| formula | symmetry | experiment | functional | result |
|---|---|---|---|---|
| CuF6Li2Mg | P1 | - | r²SCAN | calculated Eg^dir 1.42 eV |
| O4RbSbTi | P2_1/m | - | HSE06 | calculated Eg^dir 4.38 eV; calculated electronic band gap Eg with SOC included 4.15 eV; calculated minimum direct band gap with spin-orbit coupling 4.37 eV |
| CuSSeY | P3m1 | - | HSE06 | calculated Eg^dir 2.78 eV; calculated electronic band gap Eg with SOC included 2.16 eV |
| Na2MoO2F4·H2O | P2_12_12_1 | - | HSE06 | calculated Eg^dir 5.38 eV; calculated electronic band gap Eg with SOC included 5.34 eV |
| Lu2O7Si2 | P4_32_12 | Lu2O7Si2 (C2/m): optical gap = 7.15 eV (10 K, exciton peak in synchrotron VUV luminescence excitation) | GW (G0W0 from r2SCAN) | calculated Eg^dir 8.27 eV; quasiparticle renormalization factor Z at the VBM 0.80; renormalisation factor Z at the conduction-band minimum 0.86; calculated electronic band gap Eg with SOC included 7.92 eV; calculated minimum direct band gap with spin-orbit coupling 8.14 eV |
| C18H17NO3S | P-1 | - | HSE06 | calculated Eg^dir 3.02 eV; calculated electronic band gap Eg with SOC included 2.97 eV |
| PbSe6Sr5 | C2/m | - | HSE06 | calculated Eg^dir 3.50 eV; calculated electronic band gap Eg with SOC included 3.18 eV; calculated minimum direct band gap with spin-orbit coupling 3.29 eV |
| Ge4MgO12V2 | P1 | - | HSE06 | calculated Eg^dir 3.32 eV |
| Ca3AsP2 | P-62m | - | HSE06 | calculated Eg^dir 1.74 eV; calculated electronic band gap Eg with SOC included 0.86 eV |
| CuHfNaS3 | Cmcm | CuHfNaS3 (Pnma): band gap = 1.5 eV (powder, diffuse reflectance) | HSE06 | calculated Eg^dir 1.61 eV; calculated electronic band gap Eg with SOC included 1.58 eV; calculated minimum direct band gap with spin-orbit coupling 1.61 eV |
| CoMnS2 | P-4m2 | - | HSE06 | calculated Eg^dir 2.46 eV |
| HfO2 | Pbca | HfO2 (amorphous): band gap = 5.7 eV (electron energy loss spectroscopy); HfO2 (monoclinic, P21/c): smallest direct gap = 5.61 eV (powder, 300 K, diffuse reflectance) | HSE06 | calculated Eg^dir 5.66 eV; calculated electronic band gap Eg with SOC included 5.66 eV; calculated minimum direct band gap with spin-orbit coupling 5.66 eV |
| Cs2GeP2 | Ibam | - | HSE06 | calculated Eg^dir 2.39 eV; calculated electronic band gap Eg with SOC included 1.91 eV |
| Cl6CuSnTl | P-31c | - | r2SCAN+rVV10 | calculated Eg^dir 0.78 eV; calculated electronic band gap Eg with SOC included 0.71 eV |
| ordered K0.25Li0.75PaO3 | Im-3 | - | HSE06 | calculated Eg^dir 5.11 eV; calculated electronic band gap Eg with SOC included 4.54 eV; calculated minimum direct band gap with spin-orbit coupling 4.61 eV |
| Ni13Al4Sb2Si2O28 | C2/m | - | HSE06 | calculated Eg^dir 3.89 eV; calculated electronic band gap Eg with SOC included 3.69 eV |
| Br6K4Ni | R-3c | - | r2SCAN+U+rVV10 | calculated Eg^dir 3.02 eV |
| Be2F6Sr | C2/c | - | HSE06 | calculated Eg^dir 9.70 eV; calculated electronic band gap Eg with SOC included 9.65 eV |
| BaInNbO5 | C2/c | - | r²SCAN | calculated Eg^dir 3.06 eV |
| C5H4ClN3O2 | Pnma | - | r2SCAN+rVV10 | calculated Eg^dir 2.68 eV |
| BaMg5Si3 | Cmcm | - | HSE06 | calculated Eg^dir 0.22 eV; calculated electronic band gap Eg with SOC included 0.06 eV; calculated minimum direct band gap with spin-orbit coupling 0.22 eV |
| C8H10N4O4S | P-1 | - | HSE06 | calculated Eg^dir 2.56 eV; calculated electronic band gap Eg with SOC included 2.43 eV |
| C12H10Cl2N4Zn | C2/c | - | HSE06 | calculated Eg^dir 4.46 eV; calculated electronic band gap Eg with SOC included 4.39 eV |
| Cl4Cs2F2Pu | C2/m | - | HSE06 | calculated Eg^dir 3.24 eV |